DFT results

## Mn6LaSiO12 in R-3, No. 148, double counting: following, kelvin: 600
PBEsol+DMFT at 600 K results
magnetic ions' share of the states at the poorer edge of the gap by DMFT, taken as 0 if there is no gap or a wide band sets it: 0.0 %
mean lasting moment of the Mn atoms by DMFT: 4.1 μB

## L12 La3In in Pm-3m, no spin
r2SCAN results
volume: 32.6 Å³ per atom
lab value: La3In (Pm-3m): volume = 32.88 Å³/atom (diffraction)

## GeS2Br6F6 in P-3, No. 147
HSE06+D3 results
calculated least direct gap: 3.56 eV
density: 3.57 g/cm³

## NiAs-type TiS
PBE results
net magnetic moment: 0.00 μB per atom

## MoVKCl6 in P1, No. 1
r2SCAN+U+rVV10 results
density: 2.67 g/cm³

## wurtzite-stannite MnCu2SiS4
PBE results
net magnetic moment: 0.00 μB per atom

## PdCs2Br4Cl2 in I4/mmm, No. 139
r2SCAN results
net magnetic moment: 0.00 μB per atom

## Fe4PrLa3O12 in Pm, No. 6
r2SCAN+U results
formation energy: -2.83 eV per atom

## LiGdMg4Cu2 in Immm
r2SCAN results
remark: the magnetic order is undecided
largest atomic moment: 7.18 μB
magnetisation: 0.00 T
size of the spin polarisation at Fermi level: 0.0 %
lead of parallel spins over the best other order: -4 meV per magnetic atom

## CuGaS2 in Pna21
r2SCAN results
net magnetic moment: 0.00 μB per atom

## Sr2VH2O2 in I4/mmm
r2SCAN results
volume: 14.7 Å³ per atom

## CoO2H in Pna21, No. 33, spin polarization neglected
r2SCAN+rVV10 results
calculated least direct gap: 1.48 eV

## MgS2O6 in R-3, No. 148
HSE06 results
calculated least direct gap: 6.68 eV

## Tl3Ni2MnCl9 in R-3m
r2SCAN+U+rVV10 results
net magnetic moment: 0.00 μB per atom

## Hg2As3Cl in C2/c, No. 15
r2SCAN+rVV10 results
calculated band gap: 1.22 eV

## IrK2Br6 in I4/m, No. 87
r2SCAN+rVV10 results
largest atomic moment: 0.48 μB
magnetisation: 0.00 T
lead of parallel spins over the best other order: -21 meV per magnetic atom

## PdSnF8 in Imm2
r2SCAN results
volume: 12.9 Å³ per atom

## CdCuF4 in I4/mcm, No. 140
r2SCAN results
net magnetic moment: 0.00 μB per atom

## CoCuF6 in P-1, No. 2
r2SCAN+U results
volume: 11.5 Å³ per atom

## Mn2Li6O5 in Immm, No. 71
r2SCAN results
density: 3.13 g/cm³
energy above competing phases: 31 meV/atom
cohesive energy: 4.26 eV/atom

## In2Au4K in I4/mcm, No. 140, spin polarization neglected
r2SCAN results
volume: 23.0 Å³ per atom
lab value: In2Au4K (I4/mcm): volume = 22.45 Å³/atom (293 K, diffraction)

## C4N2Cl8 in P-1, No. 2
r2SCAN+D4 results
volume: 21.3 Å³ per atom

## Zr4H in Pm-3m, No. 221
r2SCAN results
net magnetic moment: 0.00 μB per atom

## demicheleite-(Cl) (BiSCl), compare: mixture
PBE against the same mixture results
energy in PBE above the mixture of its competing phases: -40 meV per atom

## ZrFeCsF7 in Cmcm, No. 63
r2SCAN+U results
volume: 15.5 Å³ per atom

## Co2MgS4 in R-3m, No. 166
r2SCAN results
volume: 18.7 Å³ per atom

## Zn2P2S6 in P-1, No. 2
r2SCAN results
formation energy: -0.51 eV per atom

## GaY2Na3O6 in C2/m, No. 12
r2SCAN results
calculated least direct gap: 4.18 eV

## Y2KSbTe2 in P-3m1, No. 164
r2SCAN results
formation energy: -1.57 eV per atom

## LuCl3 in P63/mmc, No. 194
r2SCAN+rVV10 results
volume: 30.7 Å³ per atom

## chalcopyrite-type CuPN2
r2SCAN results
density: 5.32 g/cm³
energy above competing phases: 16 meV/atom
cohesive energy: 4.48 eV/atom

## Pt3Rb2S4 in Fmmm, No. 69
HSEsol results
net magnetic moment: 0.00 μB per atom